DFT-r2SCAN gives Ni2B in I4/mcm (+2% biaxial strain in the (001) plane) a lowest Γ-point phonon frequency excluding acoustic modes (imaginary reported as negative) of 143.5 cm-1.

PBE0-1/3 gives Y₂ScInN₄ in Pmm2, no. 25 (-1.2% [001] uniaxial strain) a theoretical lowest direct band-gap energy E_dir of 3.204 eV.

DFT-PBEsol gives Rb₄GaI₅ in I4, no. 79 an atomic volume of 45.7 Å^3/atom.

In experiments on TaNO (P21/c), the volume is 10.66 Å³/atom (diffraction). PET-OMAD-S (machine-learned potential) predicts that TaNO in I4₁md, no. 109 has an atomic volume of 13.0 Å^3/atom.

HSEsol gives Nb₄Rh₄Ga₂BiSb in I-4, no. 82 a Debye characteristic temperature from elastic data of 358.5 K.

DFT-PBEsol gives Y4Te3S4 in C2/m an average electronic part of the relative permittivity of 9.166 and an isotropically averaged refractive index n(λ → ∞) of 3.027.

revTPSS predicts that In₃Al₂GaSb₆ in P31m, no. 157 (+1.5% (0001) biaxial strain) has a theoretical band-gap energy of 0.20 eV.

SCAN predicts that MgPtAs in F-43m, no. 216 has an atomic volume of 18.0 Å^3/atom.

When CuSiO3 (dehydrated dioptase, R-3) is measured, the band gap is 3.52 eV (powder, 300 K, UV-VIS reflectance). HSE06+D3(BJ) predicts that copper metasilicate in Pmma, no. 51 (remark: not the ground state) has a theoretical band-gap energy of 3.83 eV.

DFT-r2SCAN gives NbAl in P2₁3, no. 198 a ρ_calc of 5.754 g cm⁻³, a mean nearest-neighbor separation of 2.717 angstrom, a unit-cell edge length a of 5.173 angstrom and a mean distance between the aluminum site and the 13 closest atoms of 2.967 angstrom.

DFT-r2SCAN predicts that BaPtZn in P6₃/mmc, no. 194 (-1% [11-20] uniaxial strain) has a theoretical band-gap energy of 0.00 eV.

DFT-HSE06 gives CdPb₃S₃Se in R3m, no. 160 (at the lattice parameters of CdHg₃S₃Se) (remark: doubtful: a control may not isolate what it is meant to, or may not be quite as described) a theoretical lowest direct band-gap energy E_dir of 1.149 eV.

DFT-HSE06 gives AlB₄P₄Sb in I-4, no. 82 a theoretical lowest direct band-gap energy E_dir of 2.411 eV.

DFT-PBEsol gives MnAlPb in I4mm a lowest Γ-point phonon frequency excluding acoustic modes (imaginary reported as negative) of 74.01 cm-1.

DFT-PBEsol predicts that Zr2O in Pnnm has an atomic volume of 15.4 Å^3/atom.

PET-OMat-S (machine-learned potential) gives BaZrN₂ in P4/nmm, no. 129 an atomic volume of 18.6 Å^3/atom.